Computed values

Within PBE, CoMoSi$_4$ (cobalt molybdenum silicide) [Cmme, orthorhombic] is found to have a computed band gap of 0.0 eV.
Within GFN1-xTB (tight binding), W$_3$VS$_8$ (tungsten vanadium sulfide) [Imm2, orthorhombic] (-0.5% axial strain in the [100] direction) is found to have a computed band gap of 0.0 eV.
Li$_2$IrS$_3$ (lithium iridium sulfide) [C2/m, monoclinic] was studied in PBE (remark: doubtful: it relaxed to a cell whose proportions differ from the given one's by over 8%), where its computed band gap equals 0.0 eV.
Within r2SCAN0, CdZnGeO4 [Imma] (+0.5% biaxial strain in the (010) plane) is found to have a computed smallest direct gap of 3.774 eV.
WTa$_3$O$_8$ (tungsten tantalum oxide) [Cmmm, orthorhombic] was studied in PBEsol (remark: doubtful: it includes the strain energy of another functional's geometry), where its formation energy equals -2.5 eV per atom.
Mg$_6$Zn$_2$CN [P4/mmm, tetragonal] (+0.8% equibiaxial strain in (100)) was studied in PET-OMat-S (machine-learned potential), where its energy relative to the unstrained cell equals 0.885 meV/atom and its mean in-plane stress, positive in tension equals 1.054 GPa.
Ag$_2$LiScCl$_6$ (silver lithium scandium chloride) [Fm$\bar{3}$m, cubic] (external pressure of 3 GPa) was studied in AM05, where its hole mass (harmonic mean over directions) equals 1.249 m_e.
Within PBE, KLiPdBr$_4$ (potassium lithium palladium bromide) [Pmmm, orthorhombic] (remark: doubtful) is found to have a hole mass (harmonic mean over directions) of 1.944 m_e.
Ga$_3$P$_2$As [P3m1, trigonal] (shear strain of +3% between the [11$\bar{2}$0] and [0001] directions) was studied in LDA, where its mean electron effective mass equals 0.17 electron masses.
Within r2SCAN, MgZn$_4$O$_5$ (magnesium zinc oxide) [P6$_3$mc, hexagonal] is found to have a computed smallest direct gap of 1.552 eV. In experiments on Mg0.2Zn0.8O (wurtzite, P63mc), the band gap is 3.58 eV (film, 300 K, UV-Vis transmittance and reflectance).
berlinite AlPO$_4$ (external pressure of 20 GPa) was studied in RPBE, where its mean electron effective mass equals 0.47 electron masses.
Within PBEsol, the Nb-W-Al compound NbWAl$_{10}$ [P312, trigonal] (-0.75% equibiaxial strain in (0001)) (remark: doubtful) is found to have a density of states within about 0.4 eV of the Fermi level of 0.302 states/eV per atom.
Within LAK, Ba2In2O5 [Ima2] (remark: doubtful) is found to have a hole mass (harmonic mean over directions) of 0.748 m_e.
Within PW91, AgTe (silver telluride) [F$\bar{4}$3m, cubic] is found to have a density of states within about 0.2 eV of the Fermi level of 0.893 states/eV per atom and a mean Fermi velocity of 5.438 10⁵ m/s.
AgF [Pm-3m] (+2% biaxial strain in the (001) plane, other dimensions held) was studied in LDA, where its energy relative to the unstrained cell equals 7.365 meV/atom and its mean in-plane stress, positive in tension equals 4.623 GPa.
Within rigid-ion Morse (force field), TiSn2Si3O12 [P2] (+2% biaxial strain in the (100) plane) is found to have an energy relative to the unstrained cell of 1.760 meV/atom and a mean in-plane stress, positive in tension of 0.851 GPa.
LiF (lithium fluoride) was studied in LDA, where its mean electronic relative permittivity equals 2.118, its long-wavelength refractive index (mean over directions) equals 1.456 and its birefringence (extraordinary less ordinary index) equals 0.000. In the lab, it shows an electronic permittivity of 1.93 (low temperature) and a refractive index of 1.445 (single crystal, at 193.5 nm).
Within PET-MAD-S 1.6 (machine-learned potential), MgS (magnesium sulfide) [P6$_3$mc, hexagonal] (-1.5% equibiaxial strain in (0001)) is found to have a volume of 22 Å³ per atom. As measured, unstrained MgS (Fm-3m) has a volume of 17.61 Å³/atom (diffraction).
NaEuTl2 [P4/mmm] was studied in PBE, where its computed band gap equals 0.0 eV.
Within PBE, MgZnO2 [P3m1] (-1.6% uniaxial strain along [11-20]) is found to have a static dielectric constant of 8.
NaTaO$_3$ (sodium tantalum oxide) [R3c, rhombohedral] was studied in MACE-MPA-0 (machine-learned potential), where its bulk modulus equals 126 GPa.
Within PBE+D3(BJ), VWS₃Te [P3m1, No. 156] is found to have a density of 6.913 g/cm³, a mean distance to the nearest neighbour of 2.436 Å, a lattice constant a of 3.243 Å, a lattice constant c of 12.09 Å and a mean distance from the W site to its 3 nearest neighbours of 2.397 Å.
HgPbSe$_2$ (mercury lead selenide) [P3m1, trigonal] was studied in PBEsol, where its computed band gap equals 0.3 eV.
hexagonal close-packed Al was studied in PBE, where its density of states within about 0.2 eV of the Fermi level equals 0.409 states/eV per atom and its mean Fermi velocity equals 15.05 10⁵ m/s.
cubic SrHfO$_3$ (external pressure of 8 GPa) was studied in rSCAN, where its lowest optical phonon at the zone centre (negative if imaginary) equals 64.88 cm⁻¹.
Within LDA, Hf$_2$TiNbN$_4$ (hafnium titanium niobium nitride) [Cmmm, orthorhombic] (-0.5% equibiaxial strain in (001)) is found to have a density of states within about 0.2 eV of the Fermi level of 0.401 states/eV per atom.
BaSrNiAsO$_6$ [F$\bar{4}$3m, cubic] was studied in PBEsol, where its volume equals 12 Å³ per atom.
Within r2SCAN, CsCl-type HfPt is found to have a density of states within about 0.2 eV of the Fermi level of 0.721 states/eV per atom.
monoclinic WO$_3$ [P2$_1$/c, monoclinic] was studied in r2SCAN, where its formation energy equals -2.3 eV per atom. In the lab, it shows a formation enthalpy of -842.7 kJ/mol, or -2.184 eV/atom (monoclinic, 298 K).
Within PBE+D3, a two-dimensional structure of Sn$_3$S$_4$Se$_2$ (uniaxially strained in-plane by +1.5%, normal to a shortest lattice vector, remaining dimensions unchanged) is found to have an ionization potential of 6.2 eV.
Within PBE, Si is found to have a hole mass (harmonic mean over directions) of 0.221 m_e. As measured, it has a hole mass of 0.52 m_e (diamond, 300 K).
NaBiO$_2$ (sodium bismuth oxide) [R$\bar{3}$m, rhombohedral] was studied in r2SCAN, where its hole mass (harmonic mean over directions) equals 2.491 m_e.